compound	symmetry	system	observed	functional	remark	volume [Å³ per atom]
Sc3FeC4	Immm	-	volume 11.16 Å³/atom (293 K, diffraction)	SevenNet-0 (machine-learned potential)	-	11
hafnium(III) nitride (HfN)	P6_3/mmc	ε_biax = -3% in the (0001) plane	unstrained HfN (Fm-3m): volume 11.53 Å³/atom (diffraction)	PET-MAD-S 1.6 (machine-learned potential)	-	11
Cd3MgSn2O8	Pm	-	-	SevenNet-l3i5 (machine-learned potential)	-	13
sodium potassium niobate (KNaNb2O6)	R3m	-	-	DFT (PBEsol)	-	13
CaCdO2	P4/mmm	-	-	DFT (PBE)	-	14
WMoS2Se2	P-6m2	-	-	GFN1-xTB (tight binding)	-	18
Ga3AlPSb3	Cm	-	-	PET-OMAD-S (machine-learned potential)	-	26
ordered Sn0.25Ge0.75Br2	P-6m2	-	-	DFT-LDA	-	30
CGe4Hf2Si3	R3m	-	-	PET-MAD-S 1.6 (machine-learned potential)	-	18
In	Im-3m	-	In (I4/mmm): volume 26.14 Å³/atom (diffraction)	DFT (PBEsol)	-	26
Co8MoTa3	P3m1	-	-	MACE-MPA-0 (machine-learned potential)	-	13
TaNbC2	P-6m2	-0.8% biaxial strain in the (0001) plane	-	PET-OMat-S (machine-learned potential)	-	13
O6PbRu2Sn	P4/mmm	-	-	DFT-LDA	doubtful: the cell isn't fully relaxed	12
copper(I) orthovanadate (Cu3VO4)	I-42m	external pressure of 4 GPa	-	PET-OMat-S (machine-learned potential)	-	12
BeCd3Se2Te2	P3m1	-	-	DFT (PBE)	-	30
Ge3Ta5	I4/mcm	ε_biax = +0.5% in the (001) plane	-	PET-OMAD-S (machine-learned potential)	-	16
elemental silicon (Si)	-	-	volume 20.02 Å³/atom (298 K, diffraction)	revPBE	-	21
GeO8SiSn2	P2/m	ε_biax = +1.5% in the (001) plane	-	rigid-ion Morse (force field)	-	11
B2Mg3O8V	Pmc2_1	-	-	PBE+U	-	10
AlBr6Cs2Cu	Fm-3m	-	-	PET-OMAD-S (machine-learned potential)	-	28
Ag2O4PdSi	I-4m2	-	-	DFT (PBEsol)	-	12
Heusler TaRu2Al	Fm-3m	at 10 GPa	-	MS2	-	14
ordered Hf0.5Zr0.5N	P4/nmm	ε_biax = -1% in the (001) plane	-	SevenNet-0 (machine-learned potential)	-	12
hexagonal zinc(II) sulfide	-	-	volume 19.81 Å³/atom (diffraction)	DFT-LDA	-	18
wurtzite CdSe	P63mc	-	volume 28.05 Å³/atom (diffraction)	DFT-LDA	-	28
CaPbW2O8	I-4	at 15 GPa	-	MACE-MPA-0 (machine-learned potential)	-	13
beta-caesium chloride	-	ε_[111] = +0.5%, uniaxial	unstrained CsCl (Fm-3m): volume 43.24 Å³/atom (diffraction)	DFT (PBE)	-	45
smithsonite (zinc(II) carbonate)	-	-	volume 9.39 Å³/atom (diffraction)	AM05	-	9
B20 cobalt monosilicide	-	ε_[001] = -2%, uniaxial	-	DFT (PBEsol)	-	11
Hf4TiCN4	R3m	-3% biaxial strain in the (10-10) plane	-	DFT (PBE)	-	11
Be2F6Zn	C222	ε_biax = +2.4% in the (001) plane	-	DFT (PBEsol)	-	15
ordered Sn0.5Ge0.5O2	I4_1md	ε_biax = +3% in the (001) plane	-	DFT (PBEsol)	-	11